Computed values

Within vdW-DF-cx, anti-K2NiF4-type Br₂K₄O (ε_[110] = +3%, uniaxial) is found to have a mean electron effective mass of 0.40 m_e.

Within MS-B86bl, Ag₅Hf₂ (I4/mmm, No. 139) is found to have a formation energy of -0.05 eV/atom.

AlFe₄Hf₃ (R-3m, No. 166) was studied in PET-OMat-S (machine-learned potential), where its volume equals 14.5 Å³/atom.

Within optB88-vdW, HfZrI4Cl2 (C2) (+2% biaxial strain in the (001) plane, other dimensions held) is found to have an energy relative to the unstrained cell of 3.327 meV/atom and a mean in-plane stress, positive in tension of 0.722 GPa.

GePtSiTa₂ (I4/m, No. 87) was studied in PET-OMat-S (machine-learned potential), where its bulk modulus equals 190 GPa.

Within r2SCAN-L, Br₃PbRb (R-3c, No. 167) (remark: doubtful: it includes the strain energy of another functional's geometry) is found to have a formation energy of -1.51 eV/atom.

CoRu₂W (R-3m, No. 166) was studied in PBEsol+DMFT, where its largest lasting moment of a d shell in the paramagnet equals 1.043 μB, its largest instantaneous moment of a d shell equals 1.742 μB and its mass enhancement of the quasiparticles equals 1.891.

BaCo₂Ge (P6₃/mmc, No. 194) (under 6 GPa) was studied in SevenNet-l3i5 (machine-learned potential), where its volume equals 19.4 Å³/atom.

Bi₂O₂Te (I4/mmm, No. 139) was studied in SevenNet-0 (machine-learned potential), where its formation energy equals -0.95 eV/atom.

Within PBEsol, Ag2HgSnS2Te2 (C2) is found to have a volume of 27.9 Å³/atom.

F₆Mo (P-31m, No. 162) (under 1 GPa) was studied in HSE06+D3, where its volume equals 14.0 Å³/atom. Experiment gives F6Mo (Pnma) at ambient pressure a volume of 14.84 Å³/atom (diffraction).

AgAlO₂ (Pna2₁, No. 33) (ε_[010] = +1%, uniaxial) was studied in r2SCAN, where its theoretical band gap equals 1.23 eV. When unstrained AgAlO2 (Pna21) is measured, the band gap is 2.83 eV.

C₄Ge₃Sn (Pm, No. 6) was studied in v2-sregTM, where its density of states within about 0.2 eV of the Fermi level equals 0.254 states/eV per atom.

Ag₂MgSe₄Si (I-42m, No. 121) was studied in LDA, where its theoretical band gap equals 0.68 eV.

Within AM05, Ta2W3 (R-3m) is found to have a density of states within about 0.2 eV of the Fermi level of 0.493 states/eV per atom.

Within TPSS, Ag₃Pt (Pm-3m, No. 221) (under 12 GPa) is found to have a volume of 15.4 Å³/atom.

AlMo (C2/m, No. 12) was studied in r2SCAN+SOC, where its density of states within about 0.2 eV of the Fermi level equals 0.577 states/eV per atom.

Within HSE06, Pd₅Ru₄ (I4/mmm, No. 139) (remark: without LO-TO splitting) is found to have a highest zone-center phonon frequency of 296 cm-1.

AgGaO₄Zn₂ (I-42m, No. 121) was studied in SevenNet-0 (machine-learned potential), where its bulk modulus equals 118 GPa.

AuO₂Sr (P4/mmm, No. 123) was studied in LDA+U, where its theoretical band gap equals 0.00 eV.

Within r2SCAN, BaIrPdSi₂ (I-4m2, No. 119) is found to have a formation energy of -0.76 eV/atom.

CdHg₂S₆Zn₃ (P1, No. 1) was studied in PBEsol, where its volume equals 21.9 Å³/atom.

Ni₆PbTi (P4/mmm, No. 123) (lattice fixed to that of TiNi₆Ge) was studied in WC, where its density of states within about 0.2 eV of the Fermi level equals 0.389 states/eV per atom.

O₈Pd₄Sr (R-3m, No. 166) (+3% biaxial strain in (0001), no Poisson relaxation) was studied in r2SCAN, where its mean distance to the nearest neighbour equals 2.106 Å, its shortest distance from Pd to its first shell of neighbours equals 2.047 Å and its longest distance from Pd to its first shell of neighbours equals 2.180 Å.